First-principles data

PdIn$_{2}$ in Fm$\bar{3}$m
functional: MS2
remark: doubtful
density of electronic states g(E) within roughly 0.4 eV on either side of the Fermi level: 0.334 states/eV per atom

Y$_{2}$O in Fddd
functional: LDA
density of electronic states g(E) within roughly 0.4 eV on either side of the Fermi level: 0.702 states/eV per atom

B$_{4}$PAs$_{2}$Sb in Pmm2
functional: PET-MAD-S 1.6 (machine-learned potential)
Debye temperature (elastic): 646.4 K

SrRu$_{2}$SiP in I4mm
functional: AM05
V/N: 17.3 Å³ per atom

Ti3Ta2NbFe3Ru3 in Cmm2
functional: optB86b-vdW
net magnetic moment μ: 0.19 μB/atom

NaCa$_{2}$TaO$_{5}$ in Immm
functional: r2SCAN+D3(BJ)-ATM
V/N: 13.9 Å³ per atom

Al2AsSb in P3m1, -3.6% biaxial strain in the (10-10) plane, other dimensions held
functional: HSE06
theoretical bandgap energy: 0.88 eV

BaTa$_{2}$F$_{6}$ in P$\bar{3}$1m
functional: PBEsol
ΔH$_{f}$: -2.66 eV per atom

SrPb3O4 in I4mm
functional: SevenNet-0 (machine-learned potential)
remark: doubtful: it includes the strain energy of another functional's geometry
energy of mixing ΔE$_{mix}$ (reference states: PbO and SrO, both in space group P4/nmm): -5.106 meV/atom

Sn$_{2}$TeSe$_{4}$S$_{2}$ in C2
functional: PBEsol+D3(BJ)
V/N: 23.4 Å³ per atom

Hf$_{2}$AlC in R3m
functional: PBEsol
ΔH$_{f}$: -0.71 eV per atom

In2Ga5P3As4 in R3m
functional: PBEsol
theoretical smallest valence-to-conduction band gap at the same k-point: 0.170 eV

Al$_{2}$PSb in R3m, biaxial ε$_{∥}$ = +1.2%, (0001) plane
functional: r2SCAN
ε$_{⊥}$ (normal to the (0001) plane): -0.571 %

GaAlBAs3 in Imm2
functional: HSEsol
V/N: 19.2 Å³ per atom

Mg$_{2}$ZnN$_{2}$ in I4/mmm
functional: PBEsol
V/N: 11.8 Å³ per atom

RbLaHgBr$_{6}$ in P312, at 1 gigapascals
functional: PBEsol
V/N: 35.9 Å³ per atom

Mg3CdSSeTe2 in Cm, at 1 GPa
functional: HSEsol
theoretical bandgap energy: 2.31 eV

HfTaF$_{6}$ in Fm$\bar{3}$m
functional: PBEsol
remark: doubtful: a missing or small moment may come from starting with too little spin, or none
minimum optical phonon frequency ω$_{min}$ at the Γ point (imaginary modes negative): 88.40 1/cm

Ca4Bi2O in I4/mmm
functional: WC
theoretical bandgap energy: 0.79 eV

AuNi in Pm$\bar{3}$m
functional: RPA@PBEsol
remark: doubtful: it includes the strain energy of another functional's geometry
ΔH$_{f}$: 0.09 eV per atom

anatase (titania), -0.8% uniaxial strain parallel to [001]
functional: PBEsol
remark: doubtful
lattice thermal conductivity κ$_{L}$ along c at 300 K: 6.538 W m⁻¹ K⁻¹
lab value: TiO2 (I41/amd): thermal conductivity = 4.3 W/(m K) (film, 345 nm, along c, 295 K, time-domain thermoreflectance)

Ag$_{3}$GaP$_{2}$O$_{8}$ in C2/m, constrained to the Na$_{3}$GaP$_{2}$O$_{8}$ lattice
functional: r2SCAN
remark: without LO-TO splitting
top zone-centre optical mode: 1129 1/cm

W$_{3}$SiGe$_{5}$ in C2, under +1.8% shear between [001] and [010]
functional: PBEsol
remark: without LO-TO splitting
top zone-centre optical mode: 353 1/cm

CoAu in P4/nmm
functional: AM05
remark: doubtful: it includes the strain energy of another functional's geometry
ΔH$_{f}$: 0.16 eV per atom

RbCaH2F in P4/mmm, +0.8% uniaxial strain along [100]
functional: PBEsol
V/N: 17.8 Å³ per atom

AcZn$_{2}$PAs$_{4}$ in I$\bar{4}$2m
functional: r2SCAN
density ρ: 6.089 g cm⁻³
mean nearest-neighbour distance: 2.465 Å
a-axis lattice constant: 6.745 Å
c-axis length: 8.255 Å
average As nearest-neighbor distance: 2.287 Å

W$_{4}$Pt in R$\bar{3}$m
functional: rev-vdW-DF2
density of electronic states g(E) within roughly 0.2 eV on either side of the Fermi level: 0.952 states/eV per atom

Ti$_{2}$Se$_{3}$ in R$\bar{3}$c, +1% (0001) biaxial strain, out-of-plane dimension fixed
functional: r2SCAN
remark: without LO-TO splitting
top zone-centre optical mode: 319 1/cm

Y4CNS2 in P2/m
functional: r2SCAN
density of electronic states g(E) within roughly 0.2 eV on either side of the Fermi level: 0.212 states/eV per atom

ZrPtAg2 in Cmcm
functional: PBEsol
ΔH$_{f}$: -0.40 eV per atom

CsK$_{3}$Te$_{2}$ in P$\bar{4}$m2
functional: r2SCAN
V/N: 49.6 Å³ per atom

VNi$_{2}$Ga in P4/mmm
functional: HSE06
remark: doubtful: it includes the strain energy of another functional's geometry
ΔH$_{f}$: -0.23 eV per atom